DFT results

crystal; space group; theory; result; expt.
tetragonal Gd2 O7 Si2; No. 92; r2SCAN; "density 5.79 g/cm³; energy above competing phases 12 meV/atom; cohesive energy 6.82 eV/atom"; Gd2 O7 Si2 (phase not stated): density 5.34 g/cm³
cubic Ir4 Ti1 Zn3(310); No. 229; r2SCAN; surface energy 2.46 J/m2; -
monoclinic Ir3 Mg1 O6; No. 4; r2SCAN; "largest atomic moment 0.24 μB; magnetisation 0.00 T; lead of parallel spins over the best other order -5 meV per magnetic atom"; -
Ta2NbCo3Si3; Amm2; r2SCAN; net moment 0.00 μB/atom; -
monoclinic O2 Si1; No. 12; r2SCAN+rVV10; energy of formation -3.03 eV/atom; O2 Si1 (crII): formation enthalpy -910.7 kJ/mol (298.15 K)
orthorhombic Ag1 Cr1 O4; No. 63; r2SCAN+U; energy of formation -1.14 eV/atom; -
Lu2S3; R-3c; r2SCAN+rVV10; net moment 0.00 μB/atom; -
rock-salt CaO; Fm-3m; r2SCAN+rVV10; net moment 0.00 μB/atom; -
rhombohedral La3 Pt2; No. 148; r2SCAN; net moment 0.00 μB/atom; -
orthorhombic Ce1 O6 Te2; No. 60; r2SCAN; volume 15.2 Å³/atom; Ce1 O6 Te2 (P21/c): volume 15.12 Å³/atom (diffraction)
Y5ZrN6; C2/m; r2SCAN; net moment 0.00 μB/atom; -
tetragonal As1 Ga1 Ir2 Ta2(110); No. 122; r2SCAN; work function 4.41 eV; -